Simulation summary

Within SevenNet-l3i5 (machine-learned potential), Br4Cl2HfK2 in C2/m is found to have an E_f of -1.81 eV atom⁻¹.
ordered In0.75Al0.25As in P3m1 (biaxially strained by +1.5% in the (0001) plane, cell otherwise fixed) was studied in r2SCAN meta-GGA, where its softest optical mode frequency at q = 0 (negative if unstable) equals 39.09 cm⁻¹.
Within rVV10, AgAl4Y in Immm is found to have a near-Fermi-level density of states (DOS, window half-width ≈ 0.2 eV) of 0.413 states/eV per atom.
Within GW (G0W0@HSE06), ZnBi2F8 in C2/m is found to have a calculated band gap Eg of 7.69 eV.
Ga4P4SZn in R3m was studied in r2SCAN meta-GGA, where its volume per atom equals 20.2 Å³/atom.
As measured, unstrained MgAl2O4 (Fd-3m) has a volume of 9.42 Å³/atom (diffraction). Within rigid-ion Morse (force field), magnesium aluminum oxide in Cmcm (+1% uniaxial strain parallel to [001]) is found to have a volume per atom of 8.5 Å³/atom.
Within HSE06 hybrid DFT, CsSbTe2 in R3m is found to have a calculated band gap Eg of 1.10 eV.
AlAsCdS in R3m was studied in AK13, where its harmonic mean of the directional hole effective masses equals 0.391 m0.
Within WC, Sr2GeO4 in P21/m (at 6 GPa) is found to have a volume per atom of 14.2 Å³/atom.
Within revPBE0, Al4BP5 in R3m is found to have a calculated Eg^dir of 2.660 eV.
Within DFT (PBEsol), Cu2Si in P-62m is found to have a near-Fermi-level density of states (DOS, window half-width ≈ 0.2 eV) of 0.237 states/eV per atom, a G_Hill of 45.08 GPa, a polycrystalline Young's modulus (Hill) of 123.4 GPa, an elastic stiffness coefficient c11 of 257.1 GPa, an elastic stiffness coefficient c12 of 134.5 GPa and an elastic stiffness coefficient c13 of 97.14 GPa.
Within DFT-LDA, Co6N in P-31m is found to have a net spin moment of 0.96 μ_B/atom.